Computed values

Compound	Space group	Case	Theory	Result	expt.
Nb$_2$Fe$_3$Al$_3$	R$\bar{3}$m, #166	-	r2SCAN	calculated band gap 0.0 eV	-
quartz-type germania	-	-	r2SCAN, at 300 K with vibrations	r2SCAN volume at room temperature including vibrational effects 13.75 Å³ per atom	volume = 13.53 Å³/atom (diffraction)
GaAlSe$_3$(110)	Cm, #8	-	r2SCAN	surface energy 0.4 J/m^2	-
lithium fluoride (LiF)	Fm$\bar{3}$m, #225	-	r2SCAN+rVV10	volume 8 Å³ per atom	volume = 8.17 Å³/atom (diffraction)
Ni$_2$CrTh$_4$N$_7$	Immm, #71	-	r2SCAN+rVV10	volume 13 Å³ per atom	-
kyanite (Al$_2$SiO$_5$)	P$\bar{1}$, #2	-	r2SCAN	K$_0$ 191 GPa	bulk modulus = 189 GPa (kyanite, isothermal, Birch-Murnaghan fit with pressure derivative 2.4, poorly constrained, synchrotron powder X-ray diffraction)
Bi$_3$Sb	R$\bar{3}$m, #166	-	r2SCAN+D4	rigidity modulus 16 GPa; Young's modulus 42 GPa	-
Ag$_8$Mg$_{16}$Ga$_7$SnPS$_{31}$	Cm, #8	-	r2SCANh	E$_{form}$ -1.1 eV per atom	-
Nb$_3$GaSi$_5$(10$\bar{1}$0)	P3$_1$21, #152	-	r2SCAN	surface energy 2.1 J/m^2	-
Sc$_2$TaRe$_3$	R$\bar{3}$m, #166	-	r2SCAN	rigidity modulus 82 GPa; Young's modulus 217 GPa	-
Co2Pt9	P-3m1	-	r2SCAN	K$_0$ 252 GPa	-
LiLa$_2$CuO$_6$	R$\bar{3}$, #148	-	r2SCAN	net spin moment 0.0 Bohr magnetons per atom	-
LaAlN2	P4/nmm	-	HSE06 with spin-orbit coupling where it matters, at 300 K	hole density-of-states effective mass (HSE06) 5.07 m_e	-
BaGeSi5N8	Cm	anion: N	HSE06	hydrolysis reaction energy ΔE for NH$_3$ generation -1.49 eV per H₂O	-
K$_6$ZnAs$_2$Te	R$\bar{3}$m, #166	-	r2SCAN+rVV10	E$_{form}$ -0.8 eV per atom	-
ZrSi2-type LuGe$_2$(111)	-	another cut	r2SCAN	surface energy 1.1 J/m^2	-